compound	space group	case	theory	remark	calculated band gap [eV]	measured
wurtzite CuCl	P63mc	-	DFT-PBE	-	0.54	CuCl (F-43m): band gap = 3.4 eV (4 K)
Cu₂KSe₂	I4/mmm	-	BLYP	doubtful: it relaxed to a cell whose proportions differ from the given one's by over 8%	0.00	-
Ge₂S₂TeSe	-	isolated sheet	DFT (r2SCAN)	-	0.00	-
TmLi₂In	Fm-3m	in the unit cell of TmAu₂In	PW91	-	0.00	-
Ga₄TeSe₃	P3m1	-	PBEsol+D3(BJ)	-	0.34	-
InGa₃B₂P₆	P3m1	-	HSE06@PBE	-	0.88	-
GaS	-	isolated sheet	PW91	-	2.57	-
InBiGaAlSb₄	Aem2	-3% (100) biaxial strain	DFT-PBEsol	-	0.00	-
FeNiO₂	C2/m	+0.5% uniaxial deformation along [010]	DFT-PBEsol	-	0.00	-
Pb₂SnSeTe₂	Cm	-0.75% (100) biaxial strain	DFT-PBEsol	doubtful: the gap is so narrow that the bands may be crossed or inverted	0.10	-
Ga₃NP₂	P3m1	-	hybrid DFT (HSE06)	-	0.00	-
Ni₄SiGe₃	Pm	+1% (100) biaxial strain	DFT-PBEsol	-	0.00	-